Simulation summary

SrCaMgP₂ [Cmc2₁, no. 36]; Boltzmann equation in r2SCAN+rVV10; off-diagonal share of the lattice thermal conductivity at 300 K from r2SCAN Boltzmann transport: 4.46 %; lattice thermal conductivity anisotropy ratio κ_max/κ_min at 300 K (BTE, r2SCAN): 1.71; minimum over directions of the lattice thermal conductivity κl at 300 K from r2SCAN Boltzmann transport: 2.59 W/(m·K); mean relative spectral width of the phonon modes at 300 K from Boltzmann transport theory at the r²SCAN level: 1.60 %; r²SCAN+rVV10 κl,avg at T = 300 K: 3.45 W/(m·K)
Mg₆Ge₂Si [Immm, no. 71]; Boltzmann equation in r2SCAN; off-diagonal share of the lattice thermal conductivity at 300 K from r2SCAN Boltzmann transport: 4.55 %; lattice thermal conductivity anisotropy ratio κ_max/κ_min at 300 K (BTE, r2SCAN): 1.18; minimum over directions of the lattice thermal conductivity κl at 300 K from r2SCAN Boltzmann transport: 6.04 W/(m·K); mean relative spectral width of the phonon modes at 300 K from Boltzmann transport theory at the r²SCAN level: 1.21 %; r2SCAN direction-averaged lattice thermal conductivity κL at 300 K: 6.7 W/(m·K)
Pb₂EuI₆ [R3̄m, no. 166]; Boltzmann equation in r2SCAN+rVV10; off-diagonal share of the lattice thermal conductivity at 300 K from r2SCAN Boltzmann transport: 9.17 %; mean relative spectral width of the phonon modes at 300 K from Boltzmann transport theory at the r²SCAN level: 4.34 %
MgCd4O5 [I-4]; Boltzmann equation in r2SCAN; off-diagonal share of the lattice thermal conductivity at 300 K from r2SCAN Boltzmann transport: 1.93 %; lattice thermal conductivity anisotropy ratio κ_max/κ_min at 300 K (BTE, r2SCAN): 1.26; minimum over directions of the lattice thermal conductivity κl at 300 K from r2SCAN Boltzmann transport: 6.60 W/(m·K); r2SCAN average phonon linewidth-to-frequency ratio at 300 K: 1.3 %; average κL at 300 K (BTE, r2SCAN): 7.75 W/(m·K)
Sc₂PbS [R3m, no. 160]; Boltzmann equation in r2SCAN; off-diagonal share of the lattice thermal conductivity at 300 K from r2SCAN Boltzmann transport: 1.07 %; mean relative spectral width of the phonon modes at 300 K from Boltzmann transport theory at the r²SCAN level: 1.21 %
chalcopyrite-type ZnSnP₂; Boltzmann equation in r2SCAN+rVV10; off-diagonal share of the lattice thermal conductivity at 300 K from r2SCAN Boltzmann transport: 0.43 %; lattice thermal conductivity anisotropy ratio κ_max/κ_min at 300 K (BTE, r2SCAN): 1.03; minimum over directions of the lattice thermal conductivity κl at 300 K from r2SCAN Boltzmann transport: 39.94 W/(m·K); mean relative spectral width of the phonon modes at 300 K from Boltzmann transport theory at the r²SCAN level: 0.34 %; r²SCAN+rVV10 κl,avg at T = 300 K: 40.3 W/(m·K) [measured: thermal conductivity = 4.2 W/(m K) (polycrystal, 300 K, flash thermal diffusivity)]
Bi₂TeS₂ [R3̄m, no. 166]; Boltzmann equation in r2SCAN+rVV10; off-diagonal share of the lattice thermal conductivity at 300 K from r2SCAN Boltzmann transport: 8.46 %; lattice thermal conductivity anisotropy ratio κ_max/κ_min at 300 K (BTE, r2SCAN): 3.26; minimum over directions of the lattice thermal conductivity κl at 300 K from r2SCAN Boltzmann transport: 0.73 W/(m·K); mean relative spectral width of the phonon modes at 300 K from Boltzmann transport theory at the r²SCAN level: 4.53 %; average κL at 300 K (BTE, r2SCAN): 1.83 W/(m·K)
RaMg2(AsO4)2 [R-3]; Boltzmann equation in r2SCAN; off-diagonal share of the lattice thermal conductivity at 300 K from r2SCAN Boltzmann transport: 8.59 %; lattice thermal conductivity anisotropy ratio κ_max/κ_min at 300 K (BTE, r2SCAN): 2.46; minimum over directions of the lattice thermal conductivity κl at 300 K from r2SCAN Boltzmann transport: 1.80 W/(m·K); mean relative spectral width of the phonon modes at 300 K from Boltzmann transport theory at the r²SCAN level: 1.90 %; r2SCAN direction-averaged lattice thermal conductivity κL at 300 K: 3.56 W/(m·K)